Calculated properties

PBEsol+D3(BJ) predicts that zinc-blende aluminum monophosphide [F-43m] has a calculated smallest direct gap of 3.323 eV. Experiment gives AlP (F-43m) a smallest direct gap of 3.56 eV (300 K).
revPBE gives Ti4C3N [Pm-3m] (remark: doubtful: it includes the strain energy of another functional's geometry) an energy of formation of -1.15 eV/atom.
r2SCAN meta-GGA gives WTaZr2N2 [P4mm] a volume of 14.8 Å³/atom.
DFT-LDA predicts that osmium diantimonide [Pnnm] has a mean electron mass of 0.67 m_e.
DFT (PBEsol) gives beta-carborundum (-1.6% uniaxial strain parallel to [110]) a density of 3.258 g/cm³, a mean distance to the nearest neighbour of 1.874 Å, a shortest distance from C to its first shell of neighbours of 1.874 Å, a longest distance from C to its first shell of neighbours of 1.885 Å and a mean transverse strain of 0.246 %. In experiments on unstrained SiC (3C, F-43m), the density is 3.211 g/cm³.
WC gives Ti2TaC3 [P-3m1] a volume of 10.3 Å³/atom.
vdW-DF2 predicts that NaTl-type GaLi ((001) plane strained biaxially by -2%) has a volume of 17.1 Å³/atom. In experiments on unstrained GaLi (Fd-3m), the volume is 14.54 Å³/atom (diffraction).
DFT (PBEsol) predicts that rock-salt titanium(IV) carbide (under 3 GPa pressure) (remark: without LO-TO splitting) has a top optical phonon of 552 cm-1.
DFT (PBE) predicts that rock-salt scandium monoarsenide [Fm-3m] has a density of states within about 0.2 eV of the Fermi level of 0.136 states/eV per atom, a Drude plasma energy (mean over directions) of 3.100 eV and a resistivity times mean free path, ρλ (mean over directions) of 38.08 10⁻¹⁶ Ω m².
PBEsol+D3 gives GaBP2 [P3m1] ((0001) plane strained biaxially by +1%) a calculated smallest direct gap of 0.842 eV.
DFT-LDA predicts that carbon [Fd-3m] ((001) plane strained biaxially by -1%) has a hole mass (harmonic mean over directions) of 0.339 m_e, an energy relative to the unstrained cell of 4.460 meV/atom and a mean in-plane stress, positive in tension of -12.53 GPa. In experiments on unstrained C (diamond, Fd-3m), the hole mass is 0.75 m_e (300 K, density-of-states).
DFT-LDA gives GaCu2Ta [Fm-3m] a volume of 13.3 Å³/atom.